DFT results

Measurements on CuSeO3 (P21/c) find a volume of 13.36 Å³/atom (diffraction). triclinic copper selenite in P-1, #2 was studied in CHGNet 0.3.0+D3(BJ) (machine-learned potential) (remark: not the ground state), where its volume equals 14 Å³ per atom.